First-principles data

According to SevenNet-l3i5 (machine-learned potential), hexagonal BaGe3 (space group P63/mmc) has a volume of 27.1 A^3/atom. At the PBEsol level, Ba2SrHg3 (space group P-3m1) shows a volume of 32.9 A^3/atom. At the r2SCAN level, Cd4SeS2Te (space group Pm) shows a volume of 28.5 A^3/atom. At the PBEsol+U level, Sr2HfZrO6 (space group P4/mcc) shows a volume of 13.6 A^3/atom. Experimentally, AuSn4 (Aea2) has a volume of 24.84 Å³/atom (diffraction). According to PBE, eta-AuSn4 (space group Ccce) has a volume of 26.2 A^3/atom. According to PBEsol, tetragonal Ta2Ga3 (space group P4/m) has a volume of 15.9 A^3/atom. According to PET-OMat-S (machine-learned potential), D011 nickel trialuminide has a volume of 14.7 A^3/atom. According to PET-OMAD-S (machine-learned potential), monoclinic Ge2STe (space group Cm) has a volume of 23.1 A^3/atom. According to PET-MAD-S 1.6 (machine-learned potential), trigonal In2GaAl9N12 (space group P31m) has a volume of 11.3 A^3/atom. In experiments on SnO2 (P42/mnm), the volume is 11.92 Å³/atom (diffraction). At the PBEsol level, trigonal tin(IV) oxide (space group P3221) shows a volume of 16.4 A^3/atom. According to PBEsol, monoclinic GeSi3 (space group C2/m) has a volume of 21.0 A^3/atom. According to PBE, monoclinic InGa2Al2Sb5 (space group Cm) has a volume of 31.3 A^3/atom. In the lab, LaTaO4 (Cmc21) shows a volume of 13.63 Å³/atom (diffraction). According to PBEsol, orthorhombic lanthanum orthotantalate has a volume of 13.5 A^3/atom. According to PBE, triclinic Zn3Hg3S4Se2 (space group P1) has a volume of 24.8 A^3/atom. Experiment gives K2NiO2 (I4/mmm) a volume of 20.06 Å³/atom (diffraction). According to PBE, K2NiO2 (space group I4/mmm) has a volume of 20.7 A^3/atom. According to r2SCAN, monoclinic InGaAl2P3As (space group Cm) has a volume of 22.2 A^3/atom. Experiment gives SiO2 (P3221) a volume of 12.56 Å³/atom (298 K, diffraction). At the PET-OMAD-S (machine-learned potential) level, beta-cristobalite silicon(IV) oxide (space group I-42d) shows a volume of 15.2 A^3/atom. Experiment gives Rb2Sn2O3 (R-3m) a volume of 23.07 Å³/atom (diffraction). According to MACE-MPA-0 (machine-learned potential), rhombohedral Rb2Sn2O3 (space group R-3m) has a volume of 25.4 A^3/atom. According to SevenNet-0 (machine-learned potential), orthorhombic FeCoNi2B2 (space group Fmm2) has a volume of 8.8 A^3/atom. At the PET-OMat-S (machine-learned potential) level, hexagonal Mg2Zn (space group P-62m) shows a volume of 19.7 A^3/atom. At the PBE level, TaTiRu2 (space group P4/mmm) shows a volume of 15.3 A^3/atom. In experiments on Mg3P2 (Pn-3m), the volume is 20.75 Å³/atom (diffraction). At the PET-OMAD-S+D3(BJ) (machine-learned potential) level, cubic trimagnesium diphosphide (space group Pn-3m) shows a volume of 20.6 A^3/atom. At the r²SCAN+D4 level, cubic CsKBi2O6 (space group Fm-3m) shows a volume of 15.5 A^3/atom. At the PET-OMAD-S (machine-learned potential) level, cubic Li4AlGa3C4 (space group P-43m) shows a volume of 10.0 A^3/atom.